Calculations on TaNbO5 (P21/m) (+1.2% biaxial strain in the (001) plane) with PBEsol yield a lattice constant a of 3.889 Å, a lattice constant b of 7.804 Å, a lattice constant c of 6.745 Å, a density of 5.994 g/cm³, a mean distance to the nearest neighbour of 1.937 Å and a shortest distance from Ta to its first shell of neighbours of 1.926 Å.

Calculations on an atomically thin sheet of BiSb3Se3Te3 with MACE-MPA-0 (machine-learned potential) yield an energy of formation of -0.2 eV per atom.

With r2SCAN, we obtain for Co4N (Pm-3m) (on the lattice of Mn4N) a net moment of 1.4 μB per atom.

With PW91, we obtain for LiAg2Sn (Pm-3m) (remark: doubtful: it includes the strain energy of another functional's geometry) an energy of formation of -0.2 eV per atom.

Calculations on Al2PAs (P-4m2) (+5.4% shear strain between [100] and [001]) with PBEsol (remark: without LO-TO splitting) yield a top optical phonon of 418 cm⁻¹.

Calculations on Sr2NbSnO6 (P4/m) with PW91 (remark: doubtful) yield a density of states within about 0.2 eV of the Fermi level of 0.092 states/eV per atom.

Calculations on MgTiO3 (I4/mcm) with LDA (remark: without LO-TO splitting) yield a top optical phonon of 902 cm⁻¹. In the lab, MgTiO3 (R-3) shows a highest zone-centre phonon of 714 cm⁻¹ (powder, 293 K, Raman spectroscopy).

With SevenNet-l3i5 (machine-learned potential), we obtain for Sc2CoNbO6 (C2/m) a volume of 13 Å³ per atom.